| formula | symmetry | case | experiment | method | B$_{0}$ [GPa] |
|---|---|---|---|---|---|
| HgZnSeTe | No. 160 | - | - | Stillinger-Weber (force field) | 56 |
| half-Heusler NiMgSb | - | - | - | PBEsol | 93 |
| K3As | P63/mmc | - | - | PBEsol | 14 |
| rock-salt InSe | Fm-3m | - | bulk modulus = 51.2 GPa (rock-salt, high-pressure phase, equation of state extrapolated to zero pressure, powder XRD) | PBEsol | 60 |
| zinc-blende AlP | F-43m | - | bulk modulus = 95 GPa | PBEsol | 87 |
| NiOs3Al4 | Im-3m | - | - | PET-OMAD-S (machine-learned potential) | 217 |
| rock-salt MgS | No. 225 | - | bulk modulus = 78.9 GPa (powder, high-pressure equation of state) | PBEsol | 78 |
| NbHfC$_{2}$ | No. 123 | superlattice period 1 + 1 | - | rev-vdW-DF2 | 275 |
| ordered Sc$_{0.5}$Al$_{0.5}$N | No. 166 | - | - | PBEsol | 233 |
| LaMg2Ge2 | P-3m1 | - | - | PBEsol | 57 |
| HfTi | P4/mmm | - | - | PET-OMAD-S (machine-learned potential) | 91 |
| Zr$_{3}$MoN$_{4}$ | No. 187 | - | - | PBEsol | 282 |